DFT results

formula & space group & observed & method & remark & net magnetization [μB/atom] \\
\hline
monoclinic Zn₃₁GeO₁₆S₁₆ & No. 5 & - & r2SCANh & - & 0.00 \\
monoclinic ordered AgIn₀.₉₃₇₅Ga₀.₀₆₂₅SeS & No. 5 & - & HSEsol & - & 0.00 \\
FeCoSb4 & P2/m & - & DFT-r2SCAN & - & 0.02 \\
Zr7Pt10 & Cmce & - & MS2 & - & 0.00 \\
Mg5Au2 & Ibam & - & DFT-r2SCAN & - & 0.00 \\
LiBiBr4 & C2/m & - & r2SCAN+D4 & - & 0.00 \\
tetragonal LaNi₂Ge₂ & No. 139 & - & DFT-r2SCAN & - & 0.00 \\
orthorhombic BaPtGa₃ & No. 63 & - & r2SCAN+rVV10 & - & 0.00 \\
orthorhombic RbTiNbO₅ & No. 62 & - & DFT-r2SCAN & - & 0.00 \\
kesterite Ag₂ZnGeS₄ & No. 82 & - & DFT-r2SCAN & - & 0.00 \\
TaBe & Cmcm & - & DFT-PBEsol & - & 0.00 \\
tetragonal MgZrGa₂ & No. 123 & - & DFT-r2SCAN & - & 0.00 \\
hexagonal NdRh₆Sb₄ & No. 187 & - & DFT-r2SCAN & 4f moments left out & 0.00 \\
ZnSc4N3 & P63/mmc & - & DFT-r2SCAN & - & 0.04 \\
Sc2WRu3 & Cmmm & - & DFT-r2SCAN & - & 0.00 \\
LiBiS2 & R-3m & - & DFT-r2SCAN & - & 0.00 \\
Nb5Se2 & I4/mmm & - & vdW-DF3-opt2 & - & 0.00 \\
orthorhombic ScTi₂VC₄ & No. 65 & - & DFT-r2SCAN & - & 0.00 \\
Ti4CuGa5 & P4/mmm & - & DFT-r2SCAN & - & 0.00 \\
monoclinic AgHg₂InS₄ & No. 8 & - & r2SCAN+rVV10 & - & 0.00 \\
PtTe & R-3m & - & r2SCAN+D4 & - & 0.00 \\
CuC6O4N6H4 & C2/m & - & r2SCAN+rVV10 & - & 0.00 \\
Ce2FeO5 & Pnma & - & DFT-r2SCAN & - & 0.00 \\
1T-SnSe2 & P-3m1 & - & vdW-DF-cx & - & 0.00 \\
zircon-type terbium arsenate & - & - & r2SCAN+rVV10 & 4f moments left out & 0.00 \\
orthorhombic LuPdAl & No. 74 & - & DFT-r2SCAN & - & 0.00 \\
La2NiIrO6 & P21/c & - & r2SCAN+U & - & 0.10 \\
cubic Ra₂HoNbO₆ & No. 225 & - & DFT-r2SCAN & 4f moments left out & 0.00 \\
cubic Tb₁₆ZnP₁₅ & No. 229 & - & DFT-r2SCAN & 4f moments left out; the magnetic order is undecided & 0.06 \\
Sb3Se4 & R-3m & - & r2SCAN+rVV10 & - & 0.00 \\
ilmenite NiTiO3 & R-3 & saturation moment per atom = 0.446 μB (in a saturating field, 1.5 K, pulsed-field magnetisation) & DFT-r2SCAN & - & 0.00 \\
hexagonal BaPd₃Ga₂ & No. 191 & - & DFT-r2SCAN & - & 0.00 \\